Computed values

Formula, Space group, Case, expt., Functional, Result
tsumoite (BiTe), -, -, -, vdW-DF-cx, magnetic moment 0.00 μB/atom
AlCs₂BS₄, "Fddd, No. 70", -, -, DD-r2SCANH with spin-orbit coupling, DD-r2SCANH minimum direct gap minus fundamental gap 0.13 eV
MgGaCN₃, "P3m1, No. 156", -, -, "r2SCAN, averaged at 300 K", mean hole effective mass m_h* 2.65 m0
K2Ag2Cl, P4/mmm, -, -, DFT-r2SCAN, "smallest principal value of ħω_p 0.88 eV; solar absorption efficiency of a flat surface 38 %; plasmonic figure of merit −ε′/ε″ at 633 nm 4.23; power reflection coefficient at 633 nm 69 %; T_vis (daylight, 10 nm thick film) 86 %"
ThYSb₂, "R3̄m, No. 166", -, -, DFT-r2SCAN, "r2SCAN electron-phonon resistivity at 300 K in the lowest-resistivity direction 18.33 μΩ·cm; r2SCAN electrical resistivity anisotropy ratio (max/min) 1.18; ρ_ph(77 K) from Ziman's formula with r2SCAN 3.92 μΩ·cm; temperature coefficient of resistivity (TCR) due to electron-phonon scattering at 300 K, calculated with r2SCAN 0.35 % per K; electron mean free time in the Drude model at 300 K 14.2 fs; r2SCAN plasma frequency 4.11 eV"
CsSbF₆, "R3̄, No. 148", -, -, "HSE06, on the structure from r2SCAN", optical dielectric constant ε_∞ calculated with HSE06 2.00
CuHfSi₂, "P4/nmm, No. 129", -, -, DFT-r2SCAN, clean-limit coherence length (r2SCAN) 2453 nm; London magnetic penetration depth of the defect-free crystal from r2SCAN 51 nm; electron–phonon coupling constant times mean square phonon energy in r2SCAN 300 meV²; logarithmically averaged phonon energy ħω_log 22.9 meV
Pt₃Rb₂Te₄, "Fmmm, No. 69", -, -, r2SCAN+rVV10, D_calc 7.54 g cm⁻³; energy relative to competing phases 32 meV/atom; E_coh 4.00 eV atom⁻¹
MnNiLi₂O₄, "I4̄m2, No. 119", -, -, r2SCAN+U, magnetic moment 0.62 μB/atom
ZnCdBi₂O₆, "R3, No. 146", -, -, DFT-HSE06, calculated direct band gap 1.83 eV
Cu₃K₃P₂, "R3̄m, No. 166", -, -, DFT-HSE06, calculated band-gap energy 2.08 eV
NiSeS, "P2₁3, No. 198", -, -, DFT-r2SCAN, formation energy from the elements -0.36 eV atom⁻¹
Al₉Co₂Sr, "P6/mmm, No. 191", -, "density 3.49 g/cm³ (single crystal, measured density)", DFT-r2SCAN, D_calc 3.58 g cm⁻³; energy relative to competing phases -53 meV/atom; E_coh 4.03 eV atom⁻¹; DOS at the Fermi level 0.13 per eV per atom
Ge₆SiAs₄, "Cm, No. 8", -, -, DFT-HSE06, calculated band-gap energy 0.75 eV
rock-salt AgO, -, -, AgO (P21/c): density 7.4 g/cm³ (pycnometer), DFT-r2SCAN, D_calc 8.38 g cm⁻³; energy relative to competing phases 113 meV/atom; E_coh 2.90 eV atom⁻¹; DOS at the Fermi level 0.66 per eV per atom
TiGePo, P4/nmm, -, -, DFT-r2SCAN, cell volume per atom 23.3 Å³ per atom
Nb₂NO₆F, "Cm, No. 8", element: O, -, "r2SCAN, initial state alone", mean O 1s core-electron binding energy (CEBE) neglecting final-state effects 528.09 eV; span of 1s core-level energies over all oxygen sites without final-state effects 6.22 eV
rock-salt HfC, "Fm3̄m, No. 225", -, -, anisotropic Eliashberg theory in PBEsol, critical temperature within the anisotropic Migdal–Eliashberg formalism 0.0 K
Rb2Ca2W3O12, P212121, -, -, DFT-r2SCAN, D_calc 4.70 g cm⁻³; energy relative to competing phases 31 meV/atom; E_coh 6.01 eV atom⁻¹
KPt₅C₁₁N₁₁, "C2, No. 5", -, -, DFT-r2SCAN, formation energy from the elements 0.12 eV atom⁻¹
H₃F₆N, "P1, No. 1", -, -, r2SCAN+rVV10, energy relative to competing phases 30 meV/atom
Re₂N, "P6₃/mmc, No. 194", -, -, DFT-r2SCAN, r2SCAN electron-phonon resistivity at 300 K in the lowest-resistivity direction 21.70 μΩ·cm
CuN₃, "I4₁/amd, No. 141", -, -, r2SCAN with independent particles and HSE06's gap, high-frequency dielectric constant ε_∞ in the independent-particle approximation 5.49; spread in the absorption edge across light polarizations 0.38 eV; maximum theoretical power conversion efficiency (PCE) of a solar absorber layer 500 nm thick 13.3 %; optical absorption coefficient α at 589 nm 0.00 per μm
TiHfN₂, "I4₁/amd, No. 141", -, -, DFT-PBE, formation energy from the elements -1.66 eV atom⁻¹
Mg₂Ho₃N₄, "R3̄m, No. 166", element: Mg, -, DFT-r2SCAN, mean Mg 2p3/2 core-level shift due to screening 0.98 eV
Ni₂KAs₂, "I4/mmm, No. 139", -, -, DFT-r2SCAN, formation energy from the elements -0.44 eV atom⁻¹
Nb₂BaO₆, "P3̄, No. 147", -, Nb2BaO6 (P21/c): volume 13.86 Å³/atom (diffraction), "PBEsol, at 300 K with vibrations", PBEsol volume at 300 K including vibrational effects 15.49 Å³ per atom
HgCd2, I4/mmm, -, -, DFT-r2SCAN, magnetic moment 0.00 μB/atom
half-Heusler NiMgSb, -, -, -, DFT-r2SCAN, electron-phonon resistivity at 300 K 8.6 μΩ·cm
SrBaB₄C₄, "P4/m, No. 83", -, -, DFT-HSE06, calculated direct band gap 0.85 eV
Sn₂Na₂O₃, "P1, No. 1", -, -, DFT-r2SCAN, magnetic moment 0.00 μB/atom
SnSr₂Se₄, "Ama2, No. 40", -, -, r2SCAN+rVV10, D_calc 4.62 g cm⁻³; energy relative to competing phases 81 meV/atom; E_coh 4.07 eV atom⁻¹